Computed values

compound; space group; system; functional; result; experiment
AgIn; P-6m2; -; DFT-r2SCAN; "resistivity times mean free path, ρλ (in the basal plane) 11.33 10⁻¹⁶ Ω m²; resistivity times mean free path, ρλ (along c) 11.86 10⁻¹⁶ Ω m²"; -
AgIr2W; P4/mmm, #123; -; DFT-r2SCAN; volume 15 Å³ per atom; -
B2 CoGa; Pm-3m; -; DFT-r2SCAN; "electron-phonon coupling constant λ 0.113; electrons' mean free path at 300 K 36.33 nm"; -
AuSn2; Fm-3m; -; PW91; "density of states within about 0.2 eV of the Fermi level 0.575 states/eV per atom; mean Fermi velocity 9.208 10⁵ m/s"; -
B2 CuPd; Pm-3m, #221; under 5 GPa pressure; DFT-PBE; volume 13 Å³ per atom; CuPd (Pm-3m) at ambient pressure: volume = 13.34 Å³/atom (diffraction)
Zn2MgO3; P3m1, #156; uniaxial strain ∥ [0001]: +1.5%, transverse dimensions constant; PBE0; calculated band gap 3.6 eV; Zn2MgO3 (alloy, P63mc): band gap = 3.99 eV (film, optical transmission)
LiTi2; I4/mmm, #139; -; DFT (LDA); volume 17 Å³ per atom; -
rocksalt KCl; -; -; DFT-PBEsol; "longitudinal speed of sound in a polycrystal 3.990 km/s; transverse speed of sound in a polycrystal 2.224 km/s; elastic Debye temperature 237.0 K"; longitudinal speed of sound = 3.88 km/s (sylvite, isotropic polycrystal average), transverse speed of sound = 2.182 km/s (rock salt, 298 K, Hill average from single-crystal elastic constants, ultrasonic pulse), Debye temperature = 233 K